Calculated properties

TM predicts that tetragonal Cs3 O4 Ru1 in I4/mmm has a N(E) within ~0.2 eV of EF of 0.645 states/eV per atom, a spin polarization P close to the Fermi level of 99.98 % and a highest spin magnetic moment among all atomic sites of 0.615 Bohr magnetons.
HSE06 gives orthorhombic ordered Rb₀.₈K₀.₂I in Immm a theoretical min. direct gap of 4.933 eV.
HSE06 predicts that tetragonal Hg1 Pb4 S5 in I4 has a ρ of 7.662 g/cm³, a unit-cell parameter a of 9.257 angstrom and a cell parameter along the c axis of 6.017 angstrom.
r2SCAN predicts that monoclinic S5 Ta2 in C2/c has a mean first-shell distance ⟨R⟩ for the S site of 2.493 angstrom.
PBEsol+U+SOC predicts that monoclinic Li1 Mn3 O6 in C2/m has a magnetization M of 1.00 μB/atom.
GLLB-SC predicts that orthorhombic Hg2 Mg1 Te6 Zn3 in Pmm2 has a theoretical band gap Eg of 1.02 eV.
r2SCAN predicts that Ag3AlGa2S6 in P31c has a CBM effective mass of 0.38 m_0.
PET-OMat-S (machine-learned potential) predicts that tetragonal Br1 Cl5 Tl2 V1 in I4mm has a ΔEf of -1.25 eV atom⁻¹.
HSEsol predicts that orthorhombic Ge1 Si2 Sn3 in C222 (remark: doubtful: it includes the strain energy of another functional's geometry) has a total-energy difference E − E(ordered I-4m2) of -0.084 meV per atom.
HSE06 gives Mn6SiC2F6 in P-31m a theoretical band gap Eg of 0.00 eV.
HSE06 predicts that orthorhombic ordered CdS₀.₂₅Se₀.₅Te₀.₂₅ in Amm2 has a unit-cell parameter a of 4.373 angstrom, a unit cell dimension b of 8.759 angstrom, a cell parameter along the c axis of 12.37 angstrom, a ρ of 5.379 g/cm³, an average nearest-neighbor distance ⟨dNN⟩ of 2.630 angstrom and a min. Se–1NN distance of 2.635 angstrom.
GFN1-xTB (tight binding) gives tetragonal Nb5 Se4 in I4/m a N(E) within ~0.2 eV of EF of 1.257 states/eV per atom.
MACE-MPA-0 (machine-learned potential) predicts that trigonal As1 Ga4 N2 P1 in P3m1 has a ΔEf of -0.17 eV atom⁻¹.
PBEsol predicts that monoclinic Nb1 Pt1 in P2/m (+1.12% shear strain between [001] and [010]) has a N(E) within ~0.2 eV of EF of 0.560 states/eV per atom, an E_strained − E_unstrained of 0.617 meV per atom and a shearing stress of 1.108 GPa.
HSE06 predicts that tetragonal ordered Cs₀.₂₅K₀.₂₅Na₀.₅MgBi in I4mm has a ΔEf of -0.52 eV atom⁻¹.
r2SCAN predicts that Zr4FeGa in P4/mcc has a N(E) within ~0.4 eV of EF of 1.125 states/eV per atom.
LDA gives MnPd in P4/mmm (+0.75% uniaxial strain along [001]) a N(E) within ~0.4 eV of EF of 0.590 states/eV per atom and a highest spin magnetic moment among all atomic sites of 3.675 Bohr magnetons. As measured, unstrained MnPd (CuAuI type, P4/mmm) has an ordered moment of 4.4 μB (for Mn, 298 K, neutron diffraction).
r2SCAN predicts that Ca2RuBiO6 in C2/m has an average volume per atom of 13.5 Å³ per atom.
PBEsol predicts that tetragonal Au1 Cu1 Li8 in I4₁/a (-0.5% biaxial strain in the (001) plane) has an average volume per atom of 15.8 Å³ per atom.
PBEsol gives ScCo2Sn in Pm-3m a magnetization M of 0.30 μB/atom. Experimentally, ScCo2Sn (Fm-3m) has a saturation moment per atom of 0.255 μB (at 4.2 or 5 K).
PBEsol predicts that hexagonal ordered Si₀.₅Ge₀.₅ in P-6m2 (+1.5% biaxial strain in the (10-10) plane, other dimensions held) (remark: doubtful: the gap is so narrow that the bands may be inverted) has a CBM effective mass of 0.33 m_0.
vdW-DF-C09 predicts that Sr2IrPt3In4 in P-4m2 has an average volume per atom of 22.7 Å³ per atom.
r2SCAN gives tetragonal Ca2 S2 Se2 Zr1 in I4/mmm (at 3 GPa) an average volume per atom of 24.8 Å³ per atom.
CHGNet 0.3.0 (machine-learned potential) gives δ-Pd₂Al₃ (+1% uniaxial strain along [1-100]) an average volume per atom of 16.3 Å³ per atom.
OFR2 predicts that CoPd4NiSn2 in Amm2 has a N(E) within ~0.2 eV of EF of 0.612 states/eV per atom, a spin polarization P close to the Fermi level of -30.92 % and a highest spin magnetic moment among all atomic sites of 1.558 Bohr magnetons.
GW (G0W0 from HSE06) gives rhombohedral ordered Ga₀.₅Al₀.₅As₀.₇₅Sb₀.₂₅ in R3m a theoretical min. direct gap of 1.239 eV.
r2SCAN gives simple cubic BaBiO₃ (at 4.5 GPa) (remark: doubtful: the cells may differ in a second way, such as a distortion that only some of them made, so their differences needn't come from the stated change) a N(E) within ~0.4 eV of EF of 0.130 states/eV per atom.
LAK predicts that rhombohedral C5 Hf1 Ti3 W1 in R3m (at 6 GPa) has a N(E) within ~0.2 eV of EF of 0.196 states/eV per atom.
HSE12s gives orthorhombic Hf1 Ni1 Si4 Ta2 in Pmm2 (at 3 GPa) a theoretical band gap Eg of 0.00 eV.
PBEsol predicts that Ru5Ge2Si3 in P2/m has a theoretical band gap Eg of 0.00 eV.
PBEsol gives trigonal Bi1 Ge1 I6 Tl1 in P312 a minimum optical phonon frequency ω_min at the Γ point (imaginary modes negative) of 12.92 cm^-1, an average high-frequency dielectric constant of 6.812 and an orientationally averaged refractive index in the long-wavelength limit of 2.610.
PBEsol predicts that Mg2GeO4 in Fd-3m (on the lattice of Mg2SiO4) has a minimum optical phonon frequency ω_min at the Γ point (imaginary modes negative) of 214.5 cm^-1, an average high-frequency dielectric constant of 3.298, an orientationally averaged refractive index in the long-wavelength limit of 1.816 and a birefringence Δn (ne − no) of 0.000. Experimentally, unstrained Mg2GeO4 (Fd-3m) has a refractive index of 1.769 (powder, at 589 nm, grain immersion in white light).